Calculated properties

1. KAgAcScSe4 (space group P2/m): r²SCAN+SOC volume 27 Å³ per atom
2. TlSe-type InGaTe2 (space group I4/mcm): HSE06 volume 31 Å³ per atom
3. In2Al2AsSb3 (space group P-4m2): r²SCAN volume 31 Å³ per atom
4. PbHfO3 (space group R3m): r²SCAN volume 14 Å³ per atom [experimental value: PbHfO3 (Pbam): volume 14.12 Å³/atom (diffraction)]
5. Y2Ag2Te (space group P-6m2): MACE-MPA-0 (machine-learned potential) volume 27 Å³ per atom
6. RbReCl6 (space group R-3): PBEsol volume 26 Å³ per atom
7. Mg3Hf4Zr2 (space group P-1), 4 GPa: PBEsol volume 21 Å³ per atom
8. SiGeO4 (space group Pnc2): rigid-ion Morse (force field) volume 9 Å³ per atom
9. ScInN2 (space group I41/amd), 10 GPa: r²SCAN volume 12 Å³ per atom
10. In3Al2P3As2 (space group R3m), at 1.5 GPa: MS0 volume 24 Å³ per atom
11. Sc2ZrGaC (space group P4/mmm): SCAN+rVV10 volume 18 Å³ per atom
12. GaAlNSb (space group P3m1): HSE06 volume 18 Å³ per atom
13. Mg2Nb2S7 (space group C2/m): MS1 volume 25 Å³ per atom
14. GaAlAsBi (space group P3m1): LDA volume 27 Å³ per atom
15. MgGaP (space group P4/nmm): r²SCAN+rVV10 volume 19 Å³ per atom
16. Li2SiS3 (space group Cmc21), 2 GPa: HSE06 volume 19 Å³ per atom
17. TaAsO (space group P21/c): PBEsol volume 15 Å³ per atom
18. Ca2TiO4 (space group Pbam): PBEsol volume 12 Å³ per atom
19. IrAgCuGa (space group F-43m): optB88-vdW volume 15 Å³ per atom
20. InGaZnO4 (space group R3m), ε_[1-100] = +0.75%, uniaxial: r²SCAN volume 12 Å³ per atom
21. Mg2ZnS2Se (space group Cmc21): HSE06 volume 23 Å³ per atom
22. ZrGe2O6 (space group P-31m): r²SCAN volume 10 Å³ per atom
23. tetradymite-type Bi2Se2Te: r²SCAN+D3(BJ) volume 31 Å³ per atom [experimental value: volume 29.43 Å³/atom (diffraction)]
24. CaAu2P4 (space group I4/mmm): SevenNet-0 (machine-learned potential) (remark: doubtful: it relaxed to a cell whose proportions differ from the given one's by over 8%) volume 21 Å³ per atom